First-principles data

Sc₂TiGeO₇ [Cmc2₁] | rigid-ion Morse (force field) (remark: doubtful: it relaxed to a cell whose proportions differ from the given one's by over 8%; without LO-TO splitting) | highest optical phonon frequency at Γ: 890 1/cm
ScInAl2O6 [R3], -1% biaxial strain in the (11-20) plane | DFT-PBEsol (remark: without LO-TO splitting) | highest optical phonon frequency at Γ: 698 1/cm
HfNbO₄ [P4̄m2] | MACE-MPA-0 (machine-learned potential) (remark: without LO-TO splitting) | highest optical phonon frequency at Γ: 603 1/cm
rhombohedral germanium selenide | PET-OMAD-S (machine-learned potential) (remark: without LO-TO splitting) | highest optical phonon frequency at Γ: 143 1/cm [expt.: GeSe (gamma, hexagonal layered, P63mc): highest zone-centre phonon = 269 cm⁻¹ (Raman spectroscopy)]
MnFe3 [P2/m] | MEAM (force field) (remark: without LO-TO splitting) | highest optical phonon frequency at Γ: 272 1/cm
InSc₂F₉ [Cmmm] | PET-MAD-S 1.6 (machine-learned potential) (remark: without LO-TO splitting) | highest optical phonon frequency at Γ: 637 1/cm
GeZn₃O₄ [P3m1] | MACE-MPA-0 (machine-learned potential) (remark: without LO-TO splitting) | highest optical phonon frequency at Γ: 538 1/cm
hcp silver | GFN1-xTB (tight binding) (remark: without LO-TO splitting) | highest optical phonon frequency at Γ: 163 1/cm
MnNiV2O7 [C2] | SevenNet-l3i5 (machine-learned potential) (remark: not the ground state; without LO-TO splitting) | highest optical phonon frequency at Γ: 841 1/cm
vacancy-ordered double perovskite K2TiCl6 [Fm-3m] | DFT-PBE (remark: without LO-TO splitting) | highest optical phonon frequency at Γ: 320 1/cm
KSn₂Cl₅ [I4/mcm], under 2 GPa pressure | DFT-PBE (remark: without LO-TO splitting) | highest optical phonon frequency at Γ: 237 1/cm
NbSSe, two-dimensional (2D) nanosheet | PET-OMAD-S (machine-learned potential) (remark: without LO-TO splitting) | highest optical phonon frequency at Γ: 356 1/cm
Al₃NbC₄ [Cmmm] | PET-OMat-S (machine-learned potential) (remark: without LO-TO splitting) | highest optical phonon frequency at Γ: 747 1/cm
Cs₂Pt₃S₂Se₂ [Fmm2], -1.5% [100] uniaxial strain | DFT-PBEsol (remark: without LO-TO splitting) | highest optical phonon frequency at Γ: 348 1/cm
WMoS₂Te₂ [P6̄m2], ε = -4.5% along [11̄00], all other strain components zero | rVV10 (remark: without LO-TO splitting) | highest optical phonon frequency at Γ: 396 1/cm
In2Ga3AlP6 [P3m1] | PET-MAD-S 1.6 (machine-learned potential) (remark: without LO-TO splitting) | highest optical phonon frequency at Γ: 452 1/cm
YPd₃Ge [P4mm] | DFT-PBE (remark: without LO-TO splitting) | highest optical phonon frequency at Γ: 280 1/cm
InGa₃Se₄ [P3m1], -1.5% isotropic strain within the (0001) plane | SevenNet-l3i5+D3(BJ) (machine-learned potential) (remark: without LO-TO splitting) | highest optical phonon frequency at Γ: 285 1/cm
In₄NSb₃ [P4̄m2] | SevenNet-l3i5 (machine-learned potential) (remark: without LO-TO splitting) | highest optical phonon frequency at Γ: 313 1/cm
Se₅O [C2] | MACE-MPA-0+D3(BJ) (machine-learned potential) (remark: without LO-TO splitting) | highest optical phonon frequency at Γ: 476 1/cm
Zn₅Se₂Te₃ [Cm] | PET-OMAD-S (machine-learned potential) (remark: without LO-TO splitting) | highest optical phonon frequency at Γ: 214 1/cm
InBAsSb [Pmm2] | DFT-PBE (remark: without LO-TO splitting) | highest optical phonon frequency at Γ: 616 1/cm
2H-WSSe [P63mc], +4.5% shear strain between [1-100] and [11-20] | PET-MAD-S 1.6+D3(BJ) (machine-learned potential) (remark: without LO-TO splitting) | highest optical phonon frequency at Γ: 413 1/cm [expt.: WSSe (Janus 2H-type monolayer, P3m1): highest zone-centre phonon = 420 cm⁻¹ (monolayer, 298 K, Raman)]
nickel dioxide, two-dimensional (2D) nanosheet, in-plane strain: -1.5%, biaxial | WC (remark: without LO-TO splitting) | highest optical phonon frequency at Γ: 669 1/cm
B2 PdLi | PET-OMAD-S (machine-learned potential) (remark: without LO-TO splitting) | highest optical phonon frequency at Γ: 388 1/cm
D022 zirconium trialuminide | PET-MAD-S 1.6 (machine-learned potential) (remark: without LO-TO splitting) | highest optical phonon frequency at Γ: 332 1/cm
Ga₆AlN₃As₄ [R3m] | PET-OMat-S (machine-learned potential) (remark: without LO-TO splitting) | highest optical phonon frequency at Γ: 591 1/cm
zinc-blende ZnS [F-43m], +1% biaxial strain in the (001) plane | DFT-PBEsol (remark: without LO-TO splitting) | highest optical phonon frequency at Γ: 277 1/cm [expt.: unstrained ZnS (F-43m): highest zone-centre phonon = 276.9 cm⁻¹ (inelastic neutron scattering at room temperature)]
hawleyite (cadmium sulfide), +1.5% [111] uniaxial strain | DFT-PBE (remark: without LO-TO splitting) | highest optical phonon frequency at Γ: 216 1/cm [expt.: CdS (F-43m): highest zone-centre phonon = 246 cm⁻¹ (film, 4.1 nm, 100 K, in situ resonant Raman)]
TiW [Cmmm], -1% isotropic strain within the (001) plane | DFT-PBEsol (remark: without LO-TO splitting) | highest optical phonon frequency at Γ: 243 1/cm
B2 cobalt monosilicide | DFT (LDA) (remark: without LO-TO splitting) | highest optical phonon frequency at Γ: 284 1/cm [expt.: CoSi (B20 cubic, P213): highest zone-centre phonon = 423.4 cm⁻¹ (single crystal, 40 K, inelastic neutron scattering)]
Ce₃TiO₈ [C2/m] | MACE-MPA-0+D3(BJ) (machine-learned potential) (remark: without LO-TO splitting) | highest optical phonon frequency at Γ: 571 1/cm